Ba2SrTi3O9 [P4/mmm], -3% uniaxial strain along [100] | PET-OMat-S (machine-learned potential) | volume 12.7 A^3/atom
NbTaLi2O6 [C2/c] | r2SCAN (remark: doubtful: it includes the strain energy of another functional's geometry) | energy relative to the C2 ordering 0.310 meV per atom
α-germanium telluride, +1.5% (0001) biaxial strain | PBE | volume 28.6 A^3/atom; vs experimental value: unstrained GeTe (Fm-3m): volume 26.81 Å³/atom (diffraction)
PbNa [R-3m] | r2SCAN | ρ 6.618 g/cc | ⟨d_NN⟩ 3.356 Å | lattice parameter a 3.539 Å | unit-cell edge length c 15.97 Å | min. NN distance for Pb 3.356 Å
Al6Cd4O12S [I-43m], uniaxial strain ∥ [111]: -1% | PBE (remark: doubtful) | direction-averaged hole mass m_h (harmonic mean) 5.438 m_e
Ga3AlN2AsP [Cm] | MACE-MPA-0 (machine-learned potential) | enthalpy of formation -0.38 eV per atom
WRbP2F [P4/mmm] | optB86b-vdW | N(E) within ~0.2 eV of E_F 0.561 states/eV per atom
VHf2N3 [P21/m], in the ferromagnetic phase | revTPSS | N(E) within ~0.4 eV of E_F 0.373 states/eV per atom | spin polarization around the Fermi energy 14.25 % | maximum local spin moment 1.295 μ_B